Simulation summary

monoclinic Rh-Cu compound Rh$_3$Cu (No. 12), neutral V$_{\mathrm{Cu}}$ defect, supercell of 32 atoms by r2SCAN meta-GGA → D(E) averaged from about 0.4 eV below to about 0.4 eV above E$_F$ 1.405 states/eV per atom
tetragonal ordered KLiS$_{0.5}$Se$_{0.5}$ (No. 99), As$_{\mathrm{S}}$ defect, 1 out of 4 by HSE06 hybrid DFT → ΔE$_{sub}$ 3.02 eV
tetragonal GePb$_4$Te$_5$ (No. 79), (110) surface, 7.1 Å slab by rev-vdW-DF2 → calculated smallest direct gap 1.281 eV
MnCu4S5 (I-4) by DFT (PBEsol) → wavenumber of the lowest-lying optical phonon at the Brillouin zone centre (negative if imaginary) 71.79 1/cm
orthorhombic ordered Cd$_{0.5}$Zn$_{0.5}$Se (No. 31) by HSE06 hybrid DFT → calculated electronic band gap 1.81 eV; vs lab value: Cd0.5Zn0.5Se (alloy, F-43m): band gap 2.1 eV (experimental value quoted from Adachi's 2009 compilation)
tetragonal Sc-Zr-Zn compound Sc$_2$ZrZn (No. 123), (110) surface, 6.8 Å slab by HISS → calculated electronic band gap 0.00 eV
monoclinic Sr-Zn-Sn compound SrZnSn$_2$ (No. 11) by PET-OMat-S (machine-learned potential) → volume per atom 28.1 Å³ per atom
hexagonal Sr-Al compound SrAl (No. 194), (10-10) surface, 3.9 Å slab by HSE06 hybrid DFT (remark: doubtful: it includes the strain energy of another functional's geometry) → surface energy σ 0.80 J/m2
B2 AlPd, Au$_{\mathrm{Pd}}$ defect, 1 out of 16 by r2SCAN+rVV10 → D(E) averaged from about 0.4 eV below to about 0.4 eV above E$_F$ 0.313 states/eV per atom
Cu2Al3 (P-3m1), Nb substituting for Al (11-fold site), 1 in 18 by optB86b-vdW → D(E) averaged from about 0.4 eV below to about 0.4 eV above E$_F$ 0.315 states/eV per atom
tetragonal hafnium zirconium niobium nitride Hf$_2$ZrNbN$_4$ (No. 119), neutral N$_{\mathrm{i}}$ defect, 32-atom cell, μ$_i$ = μ$_i$(pure element) by SOGGA (remark: doubtful: it includes the strain energy of another functional's geometry) → E$_f$ 2.58 eV
chalcopyrite magnesium silicon phosphide, Y$_{\mathrm{Mg}}$ defect, 1 out of 10 by MACE-MPA-0+D3(BJ) (machine-learned potential) → ΔE$_{sub}$ -0.54 eV
monoclinic Ba-Sr-Ca compound Ba$_4$Sr$_2$Ca$_3$ (No. 12), (010) surface, 7.0 Å slab by PET-OMat-S (machine-learned potential) → surface energy σ 0.30 J/m2
B19 MoRh, (100) surface, 8.8 Å slab by HSE06 hybrid DFT → electron work function 4.52 eV
monoclinic Nb-W-Mo compound NbW$_2$Mo$_8$ (No. 12) by r2SCAN+SOC → D(E) averaged from about 0.4 eV below to about 0.4 eV above E$_F$ 0.517 states/eV per atom
Ta4Nb4Mo (I4/mmm), (100) surface, 9.8 Å film by r2SCAN meta-GGA → average distance from each atom to its closest neighbor 2.741 Å, distance between the top and bottom atomic planes of the slab 7.972 Å, minimum interatomic distance 2.671 Å